PBE predicts that CaSnSe2 [R-3m] (+0.75% biaxial strain in the (11-20) plane) has an atomic volume of 27.9 Å3/atom.
r2SCAN gives GaBP2 [P-4m2] an atomic volume of 15.7 Å3/atom.
LDA predicts that monoclinic HfO2 [P21/c] has an atomic volume of 11.0 Å3/atom. When it is measured, the volume is 11.53 Å³/atom (diffraction).
PBEsol gives TiSi (titanium monosilicide) [Cmmm] an atomic volume of 14.1 Å3/atom.
PBEsol predicts that Hg3SeTe2 [P3m1] has an atomic volume of 32.7 Å3/atom.
SevenNet-0 (machine-learned potential) gives BaPbZr2O6 [Pmm2] (-0.5% uniaxial strain along [010]) an atomic volume of 15.3 Å3/atom.
PET-OMat-S (machine-learned potential) predicts that WSO6 [I4/mmm] (7.5 GPa) has an atomic volume of 11.0 Å3/atom.
PBE+D3(BJ)+SOC gives SnO (stannous oxide) [Pmn21] ((010) in-plane biaxial strain of -0.5%) (remark: doubtful: it relaxed to a cell whose proportions differ from the given one's by over 8%) an atomic volume of 17.4 Å3/atom. In experiments on unstrained SnO (P4/nmm), the volume is 17.48 Å³/atom (diffraction).